Calculated properties

In experiments on MgZn2O3 (alloy, P63mc), the band gap is 3.99 eV (film, optical transmission).
Task: estimate the GW (G0W0@PBEsol) result for MgZn2O3 in No. 119 (+1% biaxial strain in the (110) plane).
Answer: calculated smallest direct gap 2.924 eV

Q: What does MACE-MPA-0 (machine-learned potential) give for Hf2RuPdP2 in No. 8?
A: The energy relative to the I-42d order is 8.714 meV/atom.

Q: What does DFT (PBEsol) give for TiNb2Mo9 in Immm?
A: The density of states within about 0.4 eV of the Fermi level is 0.553 states/eV per atom, the shear modulus (Hill average) is 108.1 GPa, the Young's modulus (Hill average) is 283.5 GPa, the Poisson's ratio (Hill average) is 0.311, the longitudinal speed of sound in a polycrystal is 6.366 km/s and the transverse speed of sound in a polycrystal is 3.335 km/s.

Q: What does rev-vdW-DF2 give for Zr2TiPtSe8 in P2/m?
A: The density of states within about 0.4 eV of the Fermi level is 0.277 states/eV per atom.

Task: estimate the rigid-ion Morse (force field) result for Mg2TiO4 in Imma (at 12 GPa).
Answer: volume 10.2 Å³ per atom

Task: estimate the LAK result for PbN3Cl in P21/m.
Answer: median energy of the optical transitions 5.965 eV

Task: estimate the HSE06+D3(BJ) result for W2Re2S5Te3 in P3m1 (+1% biaxial strain in the (0001) plane).
Answer: calculated band gap 0.00 eV

Task: estimate the r2SCAN+D3(BJ) result for NbSiSe in P4/nmm (-1.6% biaxial strain in the (001) plane).
Answer: lattice constant a 3.363 Å, lattice constant c 9.471 Å, density 6.198 g/cm³, mean distance to the nearest neighbour 2.561 Å, shortest distance from Se to its first shell of neighbours 2.688 Å and longest distance from Se to its first shell of neighbours 2.688 Å

As measured, MgO (Fm-3m) has a bulk modulus of 161.6 GPa (rocksalt, single crystal, ultrasonic resonance).
Task: estimate the PET-OMat-S (machine-learned potential) result for MgO in No. 225.
Answer: bulk modulus 153 GPa

Task: estimate the DFT (PBEsol) result for Ni5In2Sn in I4/mmm.
Answer: formation energy -0.09 eV per atom

Task: estimate the DFT (r2SCAN) result for ordered RhPdSb0.5As0.5 in No. 99.
Answer: lattice constant a 3.946 Å, lattice constant c 6.390 Å, density 10.27 g/cm³, mean distance to the nearest neighbour 2.475 Å, shortest distance from Pd to its first shell of neighbours 2.455 Å and longest distance from Pd to its first shell of neighbours 2.912 Å

Q: What does DFT (r2SCAN) give for ordered Cd0.2Hg0.2Zn0.6Se in No. 44 (+2% biaxial strain in the (001) plane)?
A: The volume is 25.5 Å³ per atom.